DFT results

r²SCAN+SOC gives Ag3BiS4 (#121) a volume of 24.9 Å³/atom.
DFT-PBEsol predicts that VP2 (C2/m) (-1.6% uniaxial strain along [001]) (remark: without LO-TO splitting) has a highest zone-center phonon frequency of 470 cm-1.
HISS gives CaLaPt4 (#12) a volume of 22.3 Å³/atom.
Experiment gives GaSe (P-6m2) a band gap of 2.0 eV (300 K). GLLB-SC predicts that GaSe (gallium(II) selenide) (#12) has a calculated band gap of 2.26 eV.
DFT-PBEsol gives Ti2WCu6 (P6/mmm) a volume of 12.7 Å³/atom.
DFT (LDA) gives Cu2Ag (#227) (cell parameters taken from Cu2In) a density of states within about 0.2 eV of the Fermi level of 0.321 states/eV per atom.
PET-MAD-S 1.6 (machine-learned potential) gives GaPSSe3 (#1) (remark: without LO-TO splitting) a highest zone-center phonon frequency of 494 cm-1.
vdW-DF3-opt1 gives BeC2 (P42/mnm) (remark: without LO-TO splitting) a highest zone-center phonon frequency of 1947 cm-1.
r²SCAN0+SOC gives In4AlGaP2Sb4 (#1) a volume of 29.1 Å³/atom.
r²SCAN+D3(BJ) predicts that Zn2Ga2S5 (P-3m1) (remark: doubtful) has a mean electron effective mass of 0.22 m_e.
DFT-PBEsol gives RbLiCdF6 (#149) (remark: without LO-TO splitting) a highest zone-center phonon frequency of 439 cm-1.
DFT-r2SCAN gives MgP4 (P21/c) (remark: without LO-TO splitting) a highest zone-center phonon frequency of 490 cm-1.
DD-RSH-CAM predicts that NaBrF2 (#194) has a calculated smallest direct gap of 6.070 eV.
DFT (LDA) gives ScGaAlN3 (#107) (at 2.5 GPa) a volume of 9.4 Å³/atom.
PET-MAD-S 1.6 (machine-learned potential) predicts that ordered Sc0.25Al0.75N (#6) has a formation energy of -1.66 eV/atom.
SOGGA gives PbGe3 (#166) a density of states within about 0.2 eV of the Fermi level of 0.141 states/eV per atom.
PET-OMAD-S (machine-learned potential) predicts that ScCuSn (#186) has a formation energy of -0.60 eV/atom.
DFT-HSE06 predicts that Cs4Na4PoTe3 (#107) has a volume of 41.4 Å³/atom.
DFT-PBEsol gives CaBiBS4 (C2/m) a hole mass (harmonic mean over directions) of 0.604 m_e and a highest zone-centre vibration of the computed cell of 883.2 cm⁻¹.
DFT-PBEsol predicts that MgNiTh2N4 (#25) (shear strain of +4.5% between the [001] and [100] directions) (remark: without LO-TO splitting) has a highest zone-center phonon frequency of 612 cm-1.
Measurements on TiO2 (Pbcn) find a band gap of 3.18 eV (powder, nanostructure, valence-loss EELS and UV-VIS diffuse reflectance). mBEEF gives alpha-PbO2-type titania (shear strain of +3.6% between the [001] and [100] directions) a calculated band gap of 3.05 eV.
BLYP+D3 predicts that LuFCl2 (#15) (at 8 GPa) has a calculated band gap of 4.63 eV.
DFT-PBEsol gives NbRuAl (#63) a volume of 15.5 Å³/atom.
vdW-DF-cx predicts that ZrRh2 (#227) has a formation energy of -0.61 eV/atom.
DFT-r2SCAN predicts that HfIn3N4 (Pm-3m) has a density of states within about 0.2 eV of the Fermi level of 0.262 states/eV per atom.
DFT-PBEsol gives LaTeF (P4/nmm) an elastic Debye temperature of 274.5 K.
DFT-PBEsol gives BaSrBiVO6 (R3) a formation energy of -2.38 eV/atom.
DFT-HSE06 predicts that HgZnSSe (R3m) (-0.5% biaxial strain in the (0001) plane) has a calculated band gap of 0.66 eV.
WC gives HfTa3P2 (#107) a density of states within about 0.2 eV of the Fermi level of 0.539 states/eV per atom.
BEEF-vdW predicts that Hf2AlN (#12) has a volume of 15.9 Å³/atom.
HSE12 predicts that KNa2As (#225) has a mean electron effective mass of 0.12 m_e.
mBEEF gives ScZn2Sb (#139) a density of states within about 0.2 eV of the Fermi level of 0.569 states/eV per atom and a mean Fermi velocity of 6.248 10⁵ m/s.